Computed values

r²SCAN predicts that Ni$_2$PtAu [P4/mmm] has a mean Bader basin volume (Ni) of 10.3 Å³, a mean Bader basin volume (Pt) of 16.5 Å³ and a mean Bader basin volume (Au) of 17.2 Å³.

r²SCAN+U predicts that Na$_3$Cu(CO$_3$)(PO$_4$) [P2$_1$/m] has a volume of 11 Å³/atom. When Na3Cu(CO3)(PO4) (P21/m) is measured, the volume is 11.52 Å³/atom (300 K, diffraction).

r²SCAN+U gives Co$_3$OF$_5$ [P$\bar{1}$] a bulk modulus of 125 GPa.

r²SCAN predicts that Ag$_{14}$ZnAl [Amm2] has a states at the Fermi level per eV per atom of its element (Ag 4d) of 0.048, a states at the Fermi level per eV per atom of its element (Zn 3d) of 0.007 and a states at the Fermi level per eV per atom of its element (Al 3p) of 0.65.